DFT-r2SCAN predicts that La₃CuO₄N in C2/m, monoclinic has a largest atomic magnetic moment of 0.37 Bohr magnetons, a magnetization of 0.00 T and an energy of the lowest non-ferromagnetic order relative to the ferromagnetic state of -46.2 meV per magnetic atom.
DFT-PBEsol predicts that ZrFe4Si2 in P42/mnm has a largest atomic magnetic moment of 1.23 Bohr magnetons, a magnetization of 0.00 T, a magnitude of the spin polarisation P at the Fermi energy of 0.00 % and an energy of the lowest non-ferromagnetic order relative to the ferromagnetic state of -7 meV per magnetic atom.
DFT-r2SCAN gives Y₃ScSi₃ in Cmcm, orthorhombic (remark: the magnetic order is undecided) a largest atomic magnetic moment of 0.20 Bohr magnetons, a magnetization of 0.00 T, a magnitude of the spin polarisation P at the Fermi energy of 0.00 % and an energy of the lowest non-ferromagnetic order relative to the ferromagnetic state of -1 meV per magnetic atom.
r²SCAN+U+rVV10 gives Ni₃SnO₅ in P2₁/c, monoclinic a largest atomic magnetic moment of 1.66 Bohr magnetons, a magnetization of 0.00 T and an energy of the lowest non-ferromagnetic order relative to the ferromagnetic state of -94 meV per magnetic atom.
DFT-r2SCAN predicts that MgHfZn2 in P3m1 (remark: the magnetic order is undecided) has a largest atomic magnetic moment of 0.64 Bohr magnetons, a magnetization of 0.14 T, a magnitude of the spin polarisation P at the Fermi energy of 6 % and an energy of the lowest non-ferromagnetic order relative to the ferromagnetic state of 0.0 meV per magnetic atom.
r²SCAN+U+rVV10 gives CrRuF₈ in P1̄, triclinic a largest atomic magnetic moment of 1.96 Bohr magnetons, a magnetization of 0.00 T, a magnitude of the spin polarisation P at the Fermi energy of 100 % and an energy of the lowest non-ferromagnetic order relative to the ferromagnetic state of -52 meV per magnetic atom.
DFT-r2SCAN gives Mg2MnNi2Ga in C2 a largest atomic magnetic moment of 3.46 Bohr magnetons, a magnetization of 0.00 T, a magnitude of the spin polarisation P at the Fermi energy of 0.00 % and an energy of the lowest non-ferromagnetic order relative to the ferromagnetic state of -32 meV per magnetic atom.
r²SCAN+rVV10 predicts that BiNbSbSe₆ in C2, monoclinic has a largest atomic magnetic moment of 0.52 Bohr magnetons, a magnetization of 0.00 T, a magnitude of the spin polarisation P at the Fermi energy of 0.00 % and an energy of the lowest non-ferromagnetic order relative to the ferromagnetic state of -5 meV per magnetic atom.
r²SCAN+rVV10 predicts that Y2FeS4 in P-1 has a largest atomic magnetic moment of 3.37 Bohr magnetons, a magnetization of 0.00 T and a magnitude of the spin polarisation P at the Fermi energy of 0.00 %.
DFT-r2SCAN gives La₂Be₂GaGe in P6₃mc, hexagonal a largest atomic magnetic moment of 0.16 Bohr magnetons, a magnetization of 0.11 T and a magnitude of the spin polarisation P at the Fermi energy of 34 %.
r²SCAN+U gives Ca₃ZnCoO₆ in Cmcm, orthorhombic a largest atomic magnetic moment of 2.19 Bohr magnetons, a magnetization of 0.00 T and an energy of the lowest non-ferromagnetic order relative to the ferromagnetic state of -9 meV per magnetic atom.
DFT-r2SCAN predicts that Ca₃Ni₅ in P6₃/mmc, hexagonal has a largest atomic magnetic moment of 0.29 Bohr magnetons, a magnetization of 0.08 T, a magnitude of the spin polarisation P at the Fermi energy of 54 % and an energy of the lowest non-ferromagnetic order relative to the ferromagnetic state of 8 meV per magnetic atom.
r²SCAN+rVV10 predicts that CoAl2Se4 in P21/m has a largest atomic magnetic moment of 2.26 Bohr magnetons, a magnetization of 0.00 T and an energy of the lowest non-ferromagnetic order relative to the ferromagnetic state of -116 meV per magnetic atom.
DFT-r2SCAN gives spinel manganese thiochromite in Fd3̄m, cubic a largest atomic magnetic moment of 4.14 Bohr magnetons, a magnetization of 0.54 T and an energy of the lowest non-ferromagnetic order relative to the ferromagnetic state of -5 meV per magnetic atom. Experimentally, MnCr2S4 (Fd-3m) has an ordered moment of 4.7 μB (powder, for Mn, 4.2 K, neutron diffraction) and a net moment of 0.176 μB/atom (roughly, in a non-collinear structure of the Yafet–Kittel type, at 1.8 K, by SQUID magnetometry, on a single crystal).
DFT-r2SCAN predicts that GaCr₂VN₂ in Cmcm, orthorhombic has a largest atomic magnetic moment of 2.19 Bohr magnetons, a magnetization of 0.00 T and a magnitude of the spin polarisation P at the Fermi energy of 0.00 %.
r²SCAN+rVV10 predicts that V₃Te₂Se in Pmmn, orthorhombic has a largest atomic magnetic moment of 1.57 Bohr magnetons, a magnetization of 0.00 T and an energy of the lowest non-ferromagnetic order relative to the ferromagnetic state of -83 meV per magnetic atom.
DFT-r2SCAN predicts that Sr₅VSb₄ in R3, rhombohedral has a largest atomic magnetic moment of 1.00 Bohr magnetons, a magnetization of 0.00 T and an energy of the lowest non-ferromagnetic order relative to the ferromagnetic state of -50 meV per magnetic atom.
DFT-r2SCAN predicts that Co₅AlSi₂ in Pbam, orthorhombic has a largest atomic magnetic moment of 1.28 Bohr magnetons, a magnetization of 0.00 T, a magnitude of the spin polarisation P at the Fermi energy of 0.00 % and an energy of the lowest non-ferromagnetic order relative to the ferromagnetic state of -20 meV per magnetic atom.
DFT-r2SCAN predicts that W5Mn2B6 in Amm2 (remark: the magnetic order is undecided) has a largest atomic magnetic moment of 2.83 Bohr magnetons, a magnetization of 0.00 T, a magnitude of the spin polarisation P at the Fermi energy of 0.00 % and an energy of the lowest non-ferromagnetic order relative to the ferromagnetic state of -2 meV per magnetic atom.
DFT-r2SCAN predicts that Y3Ni6N in Pm-3m has a largest atomic magnetic moment of 0.39 Bohr magnetons, a magnetization of 0.12 T, a magnitude of the spin polarisation P at the Fermi energy of 75 % and an energy of the lowest non-ferromagnetic order relative to the ferromagnetic state of 6 meV per magnetic atom.
DFT-r2SCAN predicts that Mn2C in Pbcn has a largest atomic magnetic moment of 2.56 Bohr magnetons, a magnetization of 1.98 T, a magnitude of the spin polarisation P at the Fermi energy of 27 % and an energy of the lowest non-ferromagnetic order relative to the ferromagnetic state of 10 meV per magnetic atom.
DFT-r2SCAN predicts that MAB phase manganese aluminum boride has a largest atomic magnetic moment of 2.39 Bohr magnetons, a magnetization of 0.00 T, a magnitude of the spin polarisation P at the Fermi energy of 0.00 % and an energy of the lowest non-ferromagnetic order relative to the ferromagnetic state of -126 meV per magnetic atom. When it is measured, the ordered moment is 0.71 μB (for Mn, 1.6 K, neutron powder diffraction).
DFT-r2SCAN predicts that Ba₃Sr₄Gd₃Lu₃NiTe₁₂ in R3, rhombohedral (remark: the magnetic order is undecided) has a largest atomic magnetic moment of 7.07 Bohr magnetons, a magnetization of 0.09 T and an energy of the lowest non-ferromagnetic order relative to the ferromagnetic state of -16.2 meV per magnetic atom.
DFT-r2SCAN predicts that Al₂V₂O₇ in P1̄, triclinic (remark: the magnetic order is undecided) has a largest atomic magnetic moment of 0.79 Bohr magnetons, a magnetization of 0.23 T and an energy of the lowest non-ferromagnetic order relative to the ferromagnetic state of -1 meV per magnetic atom.
r²SCAN+U+rVV10 gives MnInO(AsO₄) in P2₁/c, monoclinic a largest atomic magnetic moment of 4.20 Bohr magnetons, a magnetization of 0.00 T and an energy of the lowest non-ferromagnetic order relative to the ferromagnetic state of -17 meV per magnetic atom.
DFT-r2SCAN predicts that Y₄B in Cmcm, orthorhombic has a largest atomic magnetic moment of 0.05 Bohr magnetons, a magnetization of 0.00 T, a magnitude of the spin polarisation P at the Fermi energy of 0.00 % and an energy of the lowest non-ferromagnetic order relative to the ferromagnetic state of -26 meV per magnetic atom.
DFT-r2SCAN gives cubic tetranickel nitride a largest atomic magnetic moment of 1.00 Bohr magnetons, a magnetization of 0.19 T, a magnitude of the spin polarisation P at the Fermi energy of 42 % and an energy of the lowest non-ferromagnetic order relative to the ferromagnetic state of -21.4 meV per magnetic atom.
DFT-r2SCAN predicts that cesium tetrabromomanganate(II) (Cs₂MnBr₄) in P4₂/nnm, tetragonal has a largest atomic magnetic moment of 4.34 Bohr magnetons, a magnetization of 0.00 T and an energy of the lowest non-ferromagnetic order relative to the ferromagnetic state of -0.9 meV per magnetic atom.
r²SCAN+rVV10 predicts that V3PdSb3 in P21 has a largest atomic magnetic moment of 2.02 Bohr magnetons, a magnetization of 0.00 T and a magnitude of the spin polarisation P at the Fermi energy of 0.00 %.
DFT-r2SCAN predicts that Cr₅C₃ in R3̄m, rhombohedral has a largest atomic magnetic moment of 1.98 Bohr magnetons, a magnetization of 0.00 T and a magnitude of the spin polarisation P at the Fermi energy of 0.00 %.
r²SCAN+U+rVV10 predicts that CoMoF₇ in P1, triclinic (remark: the magnetic order is undecided) has a largest atomic magnetic moment of 2.65 Bohr magnetons, a magnetization of 0.00 T and an energy of the lowest non-ferromagnetic order relative to the ferromagnetic state of -9 meV per magnetic atom.
r²SCAN+U gives PtAu₂CrO₆ in P2/m, monoclinic a largest atomic magnetic moment of 2.13 Bohr magnetons, a magnetization of 0.00 T, a magnitude of the spin polarisation P at the Fermi energy of 0.00 % and an energy of the lowest non-ferromagnetic order relative to the ferromagnetic state of -5 meV per magnetic atom.